Computed values

crystal & symmetry & case & method & atomic volume [Å³/atom] & expt. \\
\hline
MnFe2Co8Ni & Cmm2 & -1.2% biaxial strain in the (001) plane & GGA-PBE & 11.1 & - \\
wurtzite gallium arsenide & - & ε_[11-20] = +1.2%, uniaxial & GFN1-xTB (tight binding) & 24.2 & unstrained GaAs (F-43m): volume 22.59 Å³/atom (diffraction) \\
Zr$_{2}$GeSiO$_{8}$ & I-4 & ε_[110] = +1.2%, uniaxial & rigid-ion Morse (force field) & 10.3 & - \\
ScGaAl$_{2}$N$_{4}$ & P-42m & - & DFT-LDA & 11.3 & - \\
InAuO & Cmme & - & PBE+D3 & 21.2 & - \\
AlGaMgO$_{4}$ & R3m & pressurized to 9 GPa & r2SCAN meta-GGA & 9.8 & - \\
ZrTiO4 & Cmmm & -1.6% biaxial strain in the (100) plane & GGA-PBEsol & 11.2 & - \\
cubic strontium titanate & Pm-3m & ε_[111] = -3%, uniaxial & GGA-PBEsol & 11.7 & unstrained SrTiO3 (Pm-3m): volume 11.91 Å³/atom (diffraction) \\